DFT results

We ran HSE06 on ordered Cd0.75Zn0.25S0.25Te0.75 (space group R3m) and found that its calculated Eg^dir is 1.167 eV.
When CsLuRuH6 (space group F-43m) is calculated with HSEsol+SOC, the calculated Eg^dir is 2.958 eV.
When Al2NP (space group P3m1) (+0.5% biaxial strain in the (0001) plane) is calculated with r²SCAN, the calculated Eg^dir is 0.291 eV.
We ran HSE12s on BaMgB2O5 (space group C2) and found that its calculated Eg^dir is 6.797 eV, its VRH shear modulus G is 28.43 GPa, its Hill-averaged Young's modulus is 73.38 GPa, its isotropic Poisson ratio (VRH) is 0.291, its longitudinal acoustic velocity (polycrystalline average) is 5.101 km s⁻¹ and its shear sound speed (polycrystalline) is 2.771 km s⁻¹.
When Sr2YAgSe4 (space group P2/m) (at 2 GPa) is calculated with GW (G0W0 from HSE06), the calculated Eg^dir is 2.579 eV.
We ran DD-RSH-CAM on MgZn2O3 (space group I4/mmm) (at 3 GPa) and found that its calculated Eg^dir is 5.716 eV. Measurements on MgZn2O3 (alloy, P63mc) find a band gap of 3.99 eV (film, optical transmission).
We ran HLE16 on ordered GeS0.5Se0.25Te0.25 (space group Cm) (at 0.5 GPa) and found that its calculated Eg^dir is 0.680 eV.
We ran evGW0@r²SCAN on Ag2ZnSnTe4 (space group I-4) (+1.5% biaxial strain in the (001) plane) and found that its calculated Eg^dir is 0.787 eV.
When Fr5CuO2Te (space group P4/mmm) is calculated with N12-SX, the calculated Eg^dir is 1.526 eV.
When ordered CdS0.5Se0.5 (space group Pmm2) is calculated with PBEsol, the calculated Eg^dir is 0.679 eV.
When LaScTa2O8 (space group C2) (-3% biaxial strain in the (100) plane, other dimensions held) is calculated with PBEsol, the calculated Eg^dir is 3.774 eV.
We ran PBE0-1/3 on InAl2NP2 (space group Imm2) and found that its calculated Eg^dir is 2.969 eV.
We ran PBEsol on LiRbTe (space group F-43m) and found that its calculated Eg^dir is 2.151 eV.
When Cs2AgCl (space group R3m) is calculated with HSE06, the calculated Eg^dir is 2.250 eV.
When ordered Ga0.75Al0.25P0.25Sb0.75 (space group Cm) (-1% biaxial strain in the (010) plane) is calculated with B1WC, the calculated Eg^dir is 0.830 eV.
We ran AM05 on Si6GeC5 (space group P31m) (+3% shear strain between [1-100] and [0001]) and found that its calculated Eg^dir is 1.347 eV.
We ran r²SCANh on LiGaSSe (space group I2_12_12_1) (-3% biaxial strain in the (010) plane) and found that its calculated Eg^dir is 3.847 eV, its strain energy Es is 8.950 meV per atom and its direction-averaged in-plane stress σip (positive for tension) is -2.311 GPa.
We ran HSE12s on Rb2NaTeH (space group P4/mmm) and found that its calculated Eg^dir is 2.409 eV.
We ran HSE06 on wurtzite BeO (space group P63mc) (+2% uniaxial strain along [11-20]) and found that its calculated Eg^dir is 9.351 eV. Experimentally, unstrained BeO (P63mc) has a band gap of 10.59 eV (ground-state structure, not zinc-blende).
We ran TPSS on perovskite KZnF3 and found that its calculated Eg^dir is 5.583 eV.
We ran HSE06 on Ga2CS (space group P-4m2) and found that its calculated Eg^dir is 2.608 eV.
When SrCaSn (space group F-43m) is calculated with PBEsol0, the calculated Eg^dir is 1.708 eV, the VRH shear modulus G is 20.20 GPa, the Hill-averaged Young's modulus is 49.93 GPa, the stiffness matrix element C11 is 66.25 GPa, the stiffness matrix element C12 is 14.14 GPa and the stiffness matrix element C44 is 17.02 GPa.
We ran DD-r²SCANH on Na2ScSbS4 (space group P2/m) and found that its calculated Eg^dir is 2.560 eV.
We ran HSE06 on BiTaO4 (space group C2) and found that its calculated Eg^dir is 3.998 eV and its median ħω of optical transitions is 7.754 eV. In the lab, BiTaO4 (P-1) shows a band gap of 3.06 eV (powder, UV-vis diffuse reflectance).